compound  space group  system  theory  remark  calculated direct band gap [eV]  lab value
cubic Rb2Se  -  -  PBE0@PBE  -  3.604  -
fluorite CdF2  Fm-3m  -  PBE+U  -  3.458  smallest direct gap = 8.4 eV
InGa3Se2S2  P3m1, no. 156  at 3 GPa  LDA  -  0.898  -
MgZn3S2Se2  P3m1, no. 156  -  vdW-DF2  -  1.243  -
Mo2SSe2Te  P3m1, no. 156  +1.5% biaxial strain in the (0001) plane  GW (G₀W₀@LDA)  doubtful  1.691  -
β-ZnP2O6  -  +2% uniaxial strain along [100]  HSE06@PBE  -  6.834  -
Ta2O5  Pmmn, no. 59  -  HSE06@PBE  -  4.699  Ta2O5 (Amm2): band gap = 4.0 eV (powder, diffuse reflectance)
GeBi2S2Te2  R3m, no. 160  at 1.5 GPa  r²SCAN  -  0.237  -
BaAg2HfTe4  Cmm2, no. 35  at 4 GPa  GGA-PBE  -  1.262  -
SnO2  C2/m  -  LDA  -  0.819  SnO2 (P42/mnm): band gap = 3.6 eV (300 K, optical)
SiO2  C222_1, no. 20  +3% uniaxial strain along [001]  GW (G₀W₀@PBE)  -  8.768  unstrained SiO2 (P42/mnm): optical gap = 8.75 eV (single crystal, 290 K, optical absorption threshold)
Cs2SnBr2I4  Imm2, no. 44  -0.8% uniaxial strain along [001]  HSE06@PBE  -  1.251  Cs2SnBr2I4 (alloy, Fm-3m): optical gap = 1.4 eV (film, UV-vis-NIR absorption edge)
InB2N3  Cmc2_1, no. 36  -1.5% biaxial strain in the (100) plane  PBE0@PBE  -  3.207  -
CdTeMoO6  -  atomically thin sheet, +1.5% biaxial strain in its plane  HSE06@PBE  -  4.989  -
beta-MoSi2  P6222  +1% biaxial strain in the (0001) plane  r²SCAN  doubtful: the gap is so narrow that the bands may be crossed or inverted  0.611  -
Sn2Pb2S3Te  -  atomically thin sheet  HSE06@PBE  -  0.479  -